DFT results

Na2SiS3 [Cmc21, no. 36] was studied in r2SCAN, where its volumetric mass density equals 1.97 g/cm^3, its energy relative to competing phases equals 32 meV atom⁻¹ and its cohesive energy (E_coh) equals 3.78 eV per atom.
RbLiSnO2 [C2/m, no. 12] was studied in HSE06, where its computed lowest direct bandgap equals 3.24 eV.
Li3SbS3 [R3c, no. 161] was studied in r2SCAN+rVV10, where its computed electronic band gap equals 2.8 eV.
LiTiN3 [C2/m] (element: N) was studied in r2SCAN, where its mean screening shift of the N 1s core level equals 1.22 eV.
Cs3LaI4Br2 [P-4, no. 81] was studied in DD-r2SCANH with spin-orbit coupling, where its DD-r2SCANH minimum direct gap minus fundamental gap equals 0.00 eV.
Within G0W0@r2SCAN, ScAlCO [P3m1, no. 156] (start: r²SCAN) is found to have a smallest direct quasiparticle gap from G0W0 on top of r2SCAN of 3.87 eV and a direct QP gap minus fundamental QP gap (G_0W_0 from r2SCAN) of 1.43 eV.
LiNiSb [R-3m] (wavelength: 633, thickness: 10) was studied in PBEsol, where its C* (CIE L*C*h) equals 12, its fraction of incident solar radiation absorbed by a flat surface equals 40 %, its daylight transmittance at a film thickness of 10 nm equals 44 %, its spectral width of the hyperbolic region equals 0.00 eV, its 633 nm reflectivity contrast between light polarizations equals 19 points and its mean absorption cross section per unit volume of a small sphere in water at wavelengths from 400 to 700 nm equals 30.6 μm² per μm³.
Cs4GeI3Br3 [R3c, no. 161] was studied in r2SCAN+rVV10, where its V/N equals 45 Å³ per atom.
RbSnF3 [Pnma] was studied in r2SCAN+rVV10, where its V/N equals 20 Å³ per atom. Experimentally, RbSnF3 (P21/c) has a volume of 20.64 Å³/atom (296 K, diffraction).
NiSi3P4 [I-42m, no. 121] was studied in r2SCAN (remark: without LO-TO splitting), where its highest phonon wavenumber at q = 0 (without LO–TO splitting) equals 507 cm⁻¹.
Within r2SCAN, LiCa2PtN2 [Pmmm] is found to have an intrinsic resistivity at 300 K of 4 uOhm cm.
Na6ZrO5 [I4mm, no. 107] was studied in r2SCAN, where its hydrostatic piezoelectric coefficient d_h equals 4.4 pC/N, its minimum principal strain per unit electric field along the polar axis equals -1.1 pC/N, its maximum shear piezoelectric coefficient equals 5.5 pC/N and its k²_max (thickness-shear mode) equals 1.6 %.
Within r2SCAN+rVV10, BaRh2Sb2 [I4/mmm] is found to have a total magnetic moment per atom of 0.0 Bohr magnetons per atom.
Within rev-vdW-DF2, LiBiO3 [R3c, no. 161] is found to have a volumetric mass density of 7.40 g/cm^3 and an energy relative to competing phases of 10 meV atom⁻¹.
ThCo2Si2 [I4/mmm, no. 139] was studied in r2SCAN+rVV10, where its total magnetic moment per atom equals 0.3 Bohr magnetons per atom.
MgGe2As2S2 [R-3m, no. 166] was studied in r2SCAN+rVV10, where its volumetric mass density equals 4.06 g/cm^3, its energy relative to competing phases equals 18 meV atom⁻¹ and its cohesive energy (E_coh) equals 3.77 eV per atom.